DFT results

| crystal | symmetry | case | theory | V/N [A^3/atom] | lab value |
|---|---|---|---|---|---|
| Co2RhRu | P4/mmm, No. 123 | - | PBEsol | 12 | - |
| Mo2WTa2 | C2/m, No. 12 | +1% (001) biaxial strain | PBEsol | 16 | - |
| CrSrSbO4 | Pnma, No. 62 | - | PBE+U | 17 | - |
| TiIrSi2 | Pmmm | - | r2SCAN | 14 | - |
| NbTaLi2O6 | C2/m, No. 12 | - | PBEsol | 12 | - |
| Sn2CSi5 | Cmm2, No. 35 | pressure: 1 GPa | LDA | 20 | - |
| β-AlPt | - | +1.5% (001) biaxial strain | MEAM (force field) | 14 | - |
| Cr2WNbN2 | P4/nmm, No. 129 | P4/nmm chemical order, 0% hetero-pairs | PBE | 11 | - |
| delafossite copper indium oxide | - | - | PBE | 14 | volume = 13.60 Å³/atom (diffraction) |
| VZrHfN3 | P-3m1, No. 164 | - | MACE-MPA-0 (machine-learned potential) | 11 | - |
| BaKH3 | Pm-3m, No. 221 | - | SevenNet-0 (machine-learned potential) | 21 | - |
| CaGeF4 | P4/nmm, No. 129 | - | PBE+D3(BJ) | 14 | - |